Calculated properties

Tl2Ca3Br8 in C2/m, No. 12 was studied in r²SCAN+rVV10, where its volume equals 36 A^3/atom.
Within r²SCAN+rVV10, InZr2S4 in P2/m, No. 10 is found to have a volume of 25 A^3/atom.
Within r2SCAN, SrPt2Be2 in Fddd, No. 70 is found to have a volume of 17 A^3/atom.
Na14Fe2O9 in P-1 was studied in r²SCAN+U, where its volume equals 14 A^3/atom.
Within r2SCAN, Pd2ZnIn in Fm-3m, No. 225 is found to have a volume of 16 A^3/atom.
Within r²SCAN+U+rVV10, Cs2BaMnBr6 in Fm-3m is found to have a volume of 38 A^3/atom.
Within r2SCAN, Ce2O(PO4)2 in Cmce, No. 64 is found to have a volume of 16 A^3/atom.
Rb2KCaBr5 in Immm, No. 71 was studied in r²SCAN+rVV10, where its volume equals 39 A^3/atom.
Within r2SCAN, CaRu(PO4)2 in C2/m, No. 12 is found to have a volume of 12 A^3/atom.
Tc3Se4Cl in P-1 was studied in r²SCAN+rVV10, where its volume equals 22 A^3/atom.
Within r²SCAN+U, NaIn2WF8 in C2/m, No. 12 is found to have a volume of 16 A^3/atom.
C11H10N2O2 in Cc was studied in r²SCAN+rVV10, where its volume equals 9 A^3/atom.
Within r2SCAN, Y2MgPt3Ga4 in P-4m2 is found to have a volume of 19 A^3/atom.
MgZn2Al2 in I4/mmm was studied in r2SCAN, where its volume equals 18 A^3/atom.
Co2IrNb4Se12 in C2/m was studied in r²SCAN+rVV10, where its volume equals 21 A^3/atom.
Within r2SCAN, CoSeS in Pmn21, No. 31 is found to have a volume of 16 A^3/atom.
YTiRh2 in P4/mmm was studied in r2SCAN, where its volume equals 17 A^3/atom.
Within r²SCAN+rVV10, Rb2RhI2Br4 in Fmmm, No. 69 is found to have a volume of 33 A^3/atom.
Within r2SCAN, Ca6Mg2In in P-3m1, No. 164 is found to have a volume of 34 A^3/atom.
When C4H12B10O4 (P-1) is measured, the volume is 9.67 Å³/atom (153 K, diffraction). Within r²SCAN+rVV10, C4H12B10O4 in P-1, No. 2 is found to have a volume of 9 A^3/atom.
KCuHg2Br6 in P1, No. 1 was studied in r²SCAN+rVV10, where its volume equals 32 A^3/atom.
Ni8Ga2Sb in C2/m, No. 12 was studied in r2SCAN, where its volume equals 12 A^3/atom.
TlAg2CaCl8 in P2/m, No. 10 was studied in r²SCAN+rVV10, where its volume equals 26 A^3/atom.
Within r2SCAN, ZnIn2Sn in P4/mmm, No. 123 is found to have a volume of 24 A^3/atom.